Compound	Symmetry	System	Functional	Remark	Result	measured
cubic trihafnium tetranitride	I4̄3d	-	r²SCAN	-	Poisson's ratio (Hill average) 0.400	-
cubic perovskite CaHfO3	Pm-3m	-	MACE-MPA-0 (machine-learned potential)	-	volume 13.8 Å³/atom	-
tetragonal SrCuMnAs₂	I4̄m2	-	optB88-vdW	-	density of states within about 0.2 eV of the Fermi level 0.377 states/eV per atom; spin polarisation near the Fermi level 28.10 %; largest spin moment on one atom 3.462 μB	-
rhombohedral Cd₄MnS₅	R3m	(0001) in-plane biaxial strain of -3%	WC	-	volume 23.5 Å³/atom	-
rhombohedral NaNbN₂	R3̄m	uniaxial [11̄00] strain of +1%	optB88-vdW	-	theoretical band gap 0.92 eV	-
WMoN2	P3m1	-1.5% biaxial strain in the (0001) plane	PET-MAD-S 1.6 (machine-learned potential)	-	volume 11.7 Å³/atom	-
orthorhombic Sr₂BiNbO₆	Amm2	-	GGA-PBE	-	elastic Debye temperature 208.2 K	-
tetragonal Ca₂MnNbO₆	P4/mmm	-	GGA-PBE	-	energy of formation -2.62 eV/atom	-
orthorhombic InB₃N₂As₂	Imm2	-	LDA	-	mean electron mass 0.42 m_e	-
Na2Au2TeSe	P4mm	at 1 GPa	GGA-PBEsol	-	change in volume -2.465 %	-
rhombohedral Al₂PAs	R3m	(0001) in-plane biaxial strain of +2.4%	HSE06@PBE	-	theoretical smallest direct gap 2.527 eV	-
Pb2ZnF6	Immm	-	LDA	-	lowest optical phonon at the zone centre (negative if imaginary) -77.67 cm⁻¹	-
orthorhombic TaNbP₂	Pmm2	-	PET-OMat-S (machine-learned potential)	without LO-TO splitting	top optical phonon 385 cm-1	-
monoclinic Ni₂Pd₂GeSi₃	Pm	-	PET-OMat-S (machine-learned potential)	-	shear modulus (Hill average) 51.92 GPa; Young's modulus (Hill average) 138.9 GPa	-
BaTiO3	Amm2	-1.6% biaxial strain in the (001) plane	GGA-PBE	-	theoretical smallest direct gap 2.430 eV	unstrained BaTiO3 (P4mm): smallest direct gap = 3.05 eV (298 K, optical absorption)
tetragonal Sr₂ZrTiO₆	I4/m	-	GGA-PBEsol	-	lattice constant a 5.618 Å; lattice constant c 8.085 Å; density 5.340 g/cm³; mean distance to the nearest neighbour 2.099 Å; shortest distance from O to its first shell of neighbours 1.960 Å; longest distance from O to its first shell of neighbours 2.078 Å	-
monoclinic OsFeSb₃As	Pm	uniaxial [010] strain of +1.5%	GGA-PBE	-	density of states within about 0.2 eV of the Fermi level 0.362 states/eV per atom; uniaxial stress, positive in tension 2.218 GPa	-
rhombohedral AuAsSSe	R3m	pressurized to 3 GPa	PBEsol+D3	-	hole mass (harmonic mean over directions) 0.522 m_e	-
monoclinic HgZn₇Te₈	Pm	(010) in-plane biaxial strain of +3%	r²SCAN	-	mean electron mass 0.09 m_e	-
tetragonal SnGeSi₂N₄	I4̄	pressurized to 8 GPa	TPSS	-	density of states within about 0.2 eV of the Fermi level 0.133 states/eV per atom	-
hexagonal WMoN₂Br₂	P6̄m2	pressurized to 10 GPa	PBE+D3(BJ)	-	volume 13.4 Å³/atom	-
monoclinic TiO	C2/m	-3% biaxial strain in the (001) plane	GFN1-xTB (tight binding)	doubtful: it relaxed to a cell whose proportions differ from the given one's by over 8%	theoretical band gap 0.00 eV	-
rhombohedral Ag₆SiCrO₈	R3	-	PBEsol+U	doubtful: it relaxed to a cell whose proportions differ from the given one's by over 8%	mean electron mass 0.82 m_e	-
orthorhombic GeSi₂O₆	C222	-	GGA-PBEsol	-	mean electron mass 0.54 m_e	-
rhombohedral VAl₅	R3̄c	-	GGA-PBE	-	energy of formation -0.17 eV/atom	-
orthorhombic ZrTiSiGe	Pmm2	-	r²SCAN	doubtful	mean Fermi velocity 3.697 10⁵ m/s	-
hexagonal MoSSe	P6̄m2	uniaxial [0001] strain of -0.5%	LDA	-	energy relative to the unstrained cell 0.103 meV/atom; uniaxial stress, positive in tension -0.278 GPa	-
trigonal WMo₃N₄	P3m1	(0001) in-plane biaxial strain of -1.6%	PET-OMat-S (machine-learned potential)	-	volume 9.9 Å³/atom	-
TiWVN3	Imm2	-	GGA-PBEsol	-	density of states within about 0.2 eV of the Fermi level 0.612 states/eV per atom	-
V5B2Si	I4/mcm	-	PET-OMat-S (machine-learned potential)	-	volume 11.2 Å³/atom	volume = 11.38 Å³/atom (diffraction)
CaRh2O4	Fd-3m	+4.5% shear strain between [001] and [110]	HSE06@PBE	-	theoretical band gap 2.82 eV	-
Ge3Si5	P3m1	-	LDA	-	volume 20.8 Å³/atom	-